{"formula": "disodium sulfite", "sg": "P-3", "xc": "DFT (PBE)", "energy of formation [eV/atom]": -1.66, "observed": "formation enthalpy -1.888 eV/atom (291 K)"}
{"formula": "LuRh2 Laves phase", "xc": "B3LYP", "energy of formation [eV/atom]": -0.92}
{"formula": "C2 Co1 Lu1", "sg": "Amm2", "xc": "AM05", "lattice constant a [Å]": 3.400, "lattice constant b [Å]": 4.443, "lattice constant c [Å]": 5.856, "observed": "a = 3.423, b = 4.489, c = 5.992 Å (orthorhombic CeNiC2-type, 298 K, Amm2 setting, single crystal XRD, on the paper's own axes)"}
{"formula": "Li2 O6 Te1 W1", "sg": "P2_1/c", "xc": "optB88-vdW", "energy of formation [eV/atom]": -2.09}
{"formula": "galena (PbS)", "sg": "Fm-3m", "xc": "rev-vdW-DF2", "remark": "without LO-TO splitting", "top optical phonon [cm-1]": 66, "observed": "highest zone-centre phonon 65 cm⁻¹ (at 300 K)"}
{"formula": "caesium tetrachlorocuprate", "sg": "Pnma", "xc": "r2SCANh", "theoretical least direct gap [eV]": 2.01}
{"formula": "calcium dicarbide", "sg": "I4/mmm", "xc": "PBE0", "theoretical least direct gap [eV]": 4.54}
{"formula": "C15 ScAl2", "sg": "Fd-3m", "xc": "r2SCAN+D4", "energy of formation [eV/atom]": -0.53, "observed": "formation enthalpy -141.6 kJ/mol (reaction calorimetry)"}